La3 Pd1 Rh1 in P2<sub>1</sub>/c, no. 14
functional: r2SCAN
theoretical density: 7.30 g/cm3
formation energy ΔE<sub>cp</sub> relative to the most competing phases: 28 meV/atom
E<sub>coh</sub>: 4.95 eV per atom
D(E<sub>F</sub>): 0.84 per eV per atom

zirconium ditelluride in P-3m1, no. 164
functional: r²SCAN, with independent particles
film extinction coefficient at 248 nm: 2.18
refractive index n of the film at 248 nm: 2.19

Au4 Cs3 in Immm, no. 71
functional: r2SCAN
inverse absorption coefficient α⁻¹ at 30.4 nm from time-dependent density functional theory: 23.9 nm
inverse absorption coefficient α⁻¹ at 58.4 nm from time-dependent density functional theory: 8.9 nm
TDDFT reflectance at 30.4 nm: 0.48 %
TDDFT reflectance at 58.4 nm: 7.8 %

cesium sodium bismuth chloride in Fm-3m, no. 225
functional: HSE06
calculated band gap: 4.7 eV
experiment: optical gap 3.42 eV (UV-vis absorption)

CuHg2GaS4 in I-4
functional: HSE06
calculated smallest direct gap: 1.02 eV

Co1 Ge1 Mn2 in Imm2, no. 44
functional: r2SCAN
mean atomic volume: 13 Å3/atom

Al2 Ge2 Y1 in P-3m1, no. 164
functional: r2SCAN
theoretical density: 4.62 g/cm3
formation energy ΔE<sub>cp</sub> relative to the most competing phases: -22 meV/atom
E<sub>coh</sub>: 4.30 eV per atom
D(E<sub>F</sub>): 0.29 per eV per atom

B2 terbium bismuthide, (100) face
functional: r²SCAN+rVV10
remark: perhaps lowered by a distortion
E<sub>surf</sub>: 0.7 J/m2

Pt2 Se3 Tl1 in P-3m1, no. 164
functional: r²SCAN+rVV10
E<sub>form</sub>: -0.5 eV per atom

Ni4 O8 Sr1 in R-3m, no. 166
functional: r²SCAN+U
bulk modulus: 102 GPa

Hg1 Mg1 Se4 Zn2 in I-42m, no. 121
functional: TASK
calculated direct–fundamental bandgap difference (TASK): 0.00 eV

Rb2NaMoCl6 in Fm-3m
functional: HSE06
calculated band gap: 3.6 eV